SevenNet-0 (machine-learned potential) run on skutterudite IrSb3 (remark: without LO-TO splitting) finished: highest phonon wavenumber at q = 0 (without LO–TO splitting) = 177 cm⁻¹
PET-OMat-S (machine-learned potential) run on orthorhombic Nb4Zn3Ga6Si3 [Pmm2] (remark: without LO-TO splitting) finished: highest phonon wavenumber at q = 0 (without LO–TO splitting) = 358 cm⁻¹
PET-MAD-S 1.6 (machine-learned potential) run on trigonal CuInSe2 [P3m1], +2% biaxial strain in the (0001) plane, other dimensions held (remark: without LO-TO splitting) finished: highest phonon wavenumber at q = 0 (without LO–TO splitting) = 227 cm⁻¹; vs lab value: unstrained CuInSe2 (I-42d): highest zone-centre phonon = 212 cm⁻¹ (unpolarised far-infrared reflectivity)
DFT-r2SCAN run on cubic PtCuNi [F-43m] (remark: without LO-TO splitting) finished: highest phonon wavenumber at q = 0 (without LO–TO splitting) = 255 cm⁻¹
PET-OMat-S (machine-learned potential) run on rhombohedral ZnGePAs [R3m] (remark: without LO-TO splitting) finished: highest phonon wavenumber at q = 0 (without LO–TO splitting) = 316 cm⁻¹
DFT-PBEsol run on trigonal InAl3N4 [P3m1], -1.2% uniaxial strain along [0001] (remark: without LO-TO splitting) finished: highest phonon wavenumber at q = 0 (without LO–TO splitting) = 814 cm⁻¹
PBE+D3(BJ) run on w-BN [P63mc], +2% uniaxial strain along [0001] (remark: without LO-TO splitting) finished: highest phonon wavenumber at q = 0 (without LO–TO splitting) = 1106 cm⁻¹; vs lab value: unstrained BN (hexagonal layered (h-BN), P63/mmc): highest zone-centre phonon = 1365 cm⁻¹ (powder, Raman spectroscopy)
optB88-vdW run on 2H-WSe2 [P63/mmc], +1% biaxial strain in the (0001) plane (remark: without LO-TO splitting) finished: highest phonon wavenumber at q = 0 (without LO–TO splitting) = 292 cm⁻¹; vs lab value: unstrained WSe2 (P63/mmc): highest zone-centre phonon = 310 cm⁻¹ (resonant Raman scattering)